With DFT-LDA, we obtain for CaMgS$_2$ (space group P4/mmm, no. 123) (remark: doubtful: it includes the strain energy of another functional's geometry) an energy relative to the R-3m ordering of 42.16 meV/atom.

Calculations on alpha-quartz SiO2 (space group P3121) (-3% biaxial strain in the (0001) plane) with non-SCC DFTB (tight binding) yield a mean atomic volume of 12 A^3/atom. In the lab, unstrained SiO2 (P3221) shows a volume of 12.58 Å³/atom (298 K, diffraction).

Calculations on L10 FeNi with DFT (PBE) yield a mean atomic volume of 11 A^3/atom. In experiments on FeNi (P4/mmm), the volume is 11.49 Å³/atom (diffraction).

Calculations on Ga$_4$N$_6$ScY (space group Cm, no. 8) with rev-vdW-DF2 (remark: doubtful: it includes the strain energy of another functional's geometry) yield an enthalpy of formation of -0.9 eV atom⁻¹.

Calculations on GaAlPSb (space group R3m) (-2.25% biaxial strain in the (0001) plane) with MACE-MPA-0 (machine-learned potential) yield a mean atomic volume of 24 A^3/atom.

With r2SCANh, we obtain for GaO$_3$Sc (space group R-3c, no. 167) a theoretical min. direct gap of 4.709 eV.

Calculations on N$_7$Nb$_4$Ta$_3$ (space group C2/m, no. 12) (external pressure of 3 GPa) with DFT (PBEsol) yield a d$_{max}$ from Ta to its first coordination shell of 2.174 Å and a relative volume change of -0.859 %.

Calculations on As$_2$GaIn$_3$P$_2$ (space group Cm, no. 8) ((010) biaxial strain, ε = +1.6%) with DFT (PBE) yield a strain energy per atom of 4.763 meV/atom and a half-trace of the in-plane stress tensor (compression negative) of 1.808 GPa.

Calculations on As$_2$CaZr (space group R-3m, no. 166) with DFT (PBE) yield an electronic DOS in a window of about ±0.2 eV centered on the Fermi energy of 0.169 states/eV per atom and an average Fermi velocity of 5.824 10⁵ m/s.

Calculations on ordered Sn$_{0.25}$Si$_{0.75}$O$_2$ (space group P2/m, no. 10) ((001) biaxial strain, ε = -0.8%) with DFT (PBEsol) yield a d$_{max}$ from Si to its first coordination shell of 1.821 Å and a (001) out-of-plane strain of 0.807 %.

With DFT (r2SCAN), we obtain for FMnSbSr (space group P4/nmm, no. 129) ((001) biaxial strain, ε = -0.75%) a mean atomic volume of 22 A^3/atom.

With PBE+rVV10L, we obtain for TiMoSe2Te2 (space group P-6m2) an electronic DOS in a window of about ±0.2 eV centered on the Fermi energy of 0.474 states/eV per atom.